| compound | space group | case | functional | remark | result | measured |
|---|---|---|---|---|---|---|
| GeSb2SeTe3 | R3m | free-standing 2D crystal, 1-layer slab | rev-vdW-DF2 | doubtful: the gap is so narrow that the bands may be inverted | electron effective mass 0.10 electron masses | - |
| Al4PAs2Sb | Pm | - | DFT-PBEsol | - | lattice constant a 6.657 Å; lattice constant b 4.053 Å; lattice constant c 7.029 Å; β of the conventional cell 90.03 ° | - |
| Hf4PtS8Se2 | Cm | free-standing 2D crystal, 1-layer slab | PET-MAD-S 1.6+D3(BJ) (machine-learned potential) | - | formation energy -1.43 eV per atom | - |
| LuAu2In | Fm-3m | - | DFT-r2SCAN | - | lattice constant a 6.862 Å | a = 6.822 Å (diffraction) |